compound & symmetry & system & functional & remark & calculated bandgap energy [eV] & experimental value \\
\hline
α-V2O5 & Pmmn & - & DFT (PBEsol) & doubtful: two programs disagree under PBEsol & 1.82 & band gap 2.06 eV (powder, diffuse reflectance) \\
Cu3AsS2Se2 & #5 & - & hybrid DFT (HSE06) & doubtful & 0.79 & - \\
PdCd2 & #164 & - & hybrid DFT (HSE06) & - & 0.00 & - \\
In3AlP3As & #25 & - & revTPSS & - & 0.94 & - \\
W2AlGaS8 & #8 & - & optB88-vdW & - & 0.00 & - \\
GeBiTe2Se & #5 & - & DD-r2SCANH & - & 0.83 & - \\
V2Al3 & #12 & -1% uniaxial strain along [001] & MN15-L & - & 0.00 & - \\
Bi2S3 & #12 & - & hybrid DFT (HSE06) & - & 1.28 & Bi2S3 (Pnma): band gap 1.3 eV (direct) \\
Zr3SSe5 & #156 & - & WC & - & 0.29 & - \\
TiSiC2 & R3m & at 1.5 GPa & WC & - & 1.24 & - \\
Sr2Ag2PAs & #187 & - & r2SCAN0 & - & 1.57 & - \\
BC8 Si & - & -3% biaxial strain in the (001) plane & MN12-SX & - & 0.21 & unstrained Si (BC8, Ia-3): band gap 0.03 eV (direct) \\
Hf2GaN & #194 & +0.5% uniaxial strain along [1-100] & DFT-LDA & - & 0.00 & - \\
Sr4Te3 & #166 & at 0.5 GPa & hybrid DFT (HSE06) & - & 0.00 & - \\
Mg3BeTe4 & #215 & - & r2SCANh & - & 3.45 & - \\
Mg4HgS2Se3 & #160 & +1.2% shear strain between [11-20] and [0001] & M06-SX & - & 1.90 & - \\
Au2Ag2Al & #139 & on the lattice of Pd2Ag2Al & LDA (VWN) & - & 0.00 & - \\
LaCuTe2 & P-421m & - & DFT (r2SCAN) & - & 1.21 & - \\
ZrPtS3Se & Cm & - & HSE06+D3(BJ) & - & 0.52 & - \\
GeSi2 & #74 & at 2 GPa & DFT-LDA & - & 0.33 & - \\
Hf2ZrIr6Pt3 & #12 & -1.5% biaxial strain in the (001) plane & MS-B86bl & - & 0.00 & - \\
HfAgPtZn & #119 & - & hybrid DFT (HSE06) & - & 0.00 & - \\
AlBP2 & #115 & on the lattice of AlBAs2 & r2SCAN0 & - & 2.44 & - \\
cubic AlSb & - & -2.4% biaxial strain in the (001) plane & PBEsol+SOC & - & 0.71 & unstrained AlSb (cubic, F-43m): band gap 1.62 eV (298 K) \\